Calculated properties

mercury hafnium chloride HgHfCl$_{6}$ in R-3, no. 148, uniaxial strain ε = +3% along [0001] by HSE06 => calculated smallest direct gap 3.334 eV
mercury zinc selenide Hg$_{3}$Zn$_{4}$Se$_{7}$ in R3, no. 146, using the Cd$_{3}$Zn$_{4}$Se$_{7}$ cell parameters by r2SCAN => calculated smallest direct gap 0.645 eV
CuLi$_{4}$NBrCl in Imm2, no. 44, (010) in-plane biaxial strain of +1%, no out-of-plane cell relaxation by WC => calculated smallest direct gap 1.341 eV
HfSnSi$_{2}$O$_{8}$ in Cmm2, no. 35 by LDA => calculated smallest direct gap 2.606 eV
Al$_{2}$Ag$_{2}$Se$_{2}$TeS in P1, no. 1 by HSE06 => calculated smallest direct gap 2.330 eV
barium lead fluoride BaPbF$_{6}$ in R-3, no. 148, +6.75% shear deformation between [1-100] and [0001] by WC => calculated smallest direct gap 3.402 eV
CuPt-ordered AlGaAs$_{2}$ in R3m, no. 160, pressurized to 1.5 GPa by HSE06 => calculated smallest direct gap 1.874 eV
ZnInAlTe4 in I-4 by HSE06 => calculated smallest direct gap 1.934 eV
magnesium cadmium zinc sulfide MgCdZn$_{3}$S$_{5}$ in R3m, no. 160 by GW (G0W0 from PBE) => calculated smallest direct gap 2.800 eV
magnesium zinc oxide MgZnO$_{2}$ in Pmmn, no. 59, (100) in-plane biaxial strain of +3%, no out-of-plane cell relaxation by LDA => calculated smallest direct gap 2.425 eV; vs lab value: MgZnO2 (alloy, P63mc): band gap 4.5 eV (film)
potassium iridium sulfide KIrS$_{2}$ in R3m, no. 160, uniaxial strain ε = -1.5% along [0001] by SOGGA11-X => calculated smallest direct gap 4.518 eV, energy relative to the unstrained cell 1.319 meV/atom, uniaxial stress, positive in tension -1.482 GPa
CdZnSi2SbP3 in P1, at 6 GPa by TASK => calculated smallest direct gap 1.565 eV
yttrium scandium indium nitride YScIn$_{2}$N$_{4}$ in C2/m, no. 12, +2.4% (001) biaxial strain by mTASK => calculated smallest direct gap 2.881 eV
rubidium vanadium oxide Rb$_{3}$VO$_{4}$ in I-42m, no. 121, using the K$_{3}$VO$_{4}$ cell parameters by HSE06 => calculated smallest direct gap 5.278 eV
lithium platinum oxide Li$_{2}$PtO$_{3}$ in C2/m, no. 12, uniaxial strain ε = +0.75% along [100] by B3LYP => calculated smallest direct gap 4.106 eV; vs lab value: unstrained Li2PtO3 (C2/m): band gap 2.3 eV (UV-visible reflectance)
Na2GeN2 in I4/mmm by HSEsol => calculated smallest direct gap 1.624 eV